Computed values

DFT (r2SCAN) gives SrNiCoSn2 (P4/nmm) (-1% biaxial strain in the (001) plane) a volume of 20 Å³/atom. PET-OMat-S (machine-learned potential) predicts that MnGa2 (I4/mmm) has a volume of 14 Å³/atom. r²SCAN+SOC gives Ta₅Al (C2/m, #12) a volume of 18 Å³/atom. MACE-MPA-0 (machine-learned potential) gives Re₃MoO₁₂ (Pmmm, #47) a volume of 14 Å³/atom. DFT (PBEsol) predicts that YI3O9 (P21/c) has a volume of 14 Å³/atom. MACE-MPA-0 (machine-learned potential) predicts that Sc₂Cu₉Ga (P4/mmm, #123) has a volume of 14 Å³/atom. DFT (PBEsol) predicts that Sc₂MnRh₃ (P3̄m1, #164) has a volume of 15 Å³/atom. DFT (PBEsol) gives La₄RhAg₃ (Pmm2, #25) ((100)-plane biaxial strain: -1.5%) a volume of 26 Å³/atom. MACE-MPA-0 (machine-learned potential) gives GdVO4 (I41/amd) (+1% uniaxial strain along [110]) a volume of 14 Å³/atom. Measurements on unstrained GdVO4 (I41/amd) find a volume of 13.63 Å³/atom (diffraction). hybrid DFT (HSE06) gives Cu₂NbVO₆ (R3, #146) (-1.5% axial strain in the [0001] direction) a volume of 11 Å³/atom. MACE-MPA-0 (machine-learned potential) predicts that Fe₂CrCSn (P4/mmm, #123) ((001)-plane biaxial strain: -1%) has a volume of 12 Å³/atom. DFT (r2SCAN) predicts that Si₃As₄ (P4̄3m, #215) (-3% axial strain in the [111] direction) has a volume of 21 Å³/atom. TM gives Hf3TaN (Pm-3m) a volume of 17 Å³/atom. PET-OMAD-S (machine-learned potential) predicts that silicon (Si) (Ia3̄, #206) (-1.5% axial strain in the [110] direction) has a volume of 18 Å³/atom. In the lab, unstrained Si (Ia-3) shows a volume of 18.26 Å³/atom (diffraction). DFT (PBEsol) gives Al₅Ni₄ (I4/mmm, #139) a volume of 12 Å³/atom. PBE+U gives Li2FeGaF7 (Imma) a volume of 12 Å³/atom. DFT (r2SCAN) predicts that Sr₃Ca₅Ni₂S₁₂ (R32, #155) ((112̄0)-plane biaxial strain: -2.4%) has a volume of 21 Å³/atom. DFT (r2SCAN) gives ZnHfO₃ (Pnma, #62) a volume of 11 Å³/atom. DFT (r2SCAN) gives Ba4SrPbN2Bi2 (Cmmm) a volume of 32 Å³/atom. DFT (PBEsol) gives Ga2AlAs3 (I-4m2) (+1.2% biaxial strain in the (001) plane) a volume of 23 Å³/atom. DFT (r2SCAN) gives Co7Al (Fm-3m) (+0.8% biaxial strain in the (001) plane) a volume of 11 Å³/atom. DFT (r2SCAN) predicts that Ti2MnPt2CuIn2 (P-4m2) (remark: doubtful) has a volume of 16 Å³/atom. DFT (PBEsol) gives SrMoF₆ (R3̄m, #166) a volume of 13 Å³/atom. GFN1-xTB (tight binding) gives TiPt7 (I4/mmm) a volume of 17 Å³/atom.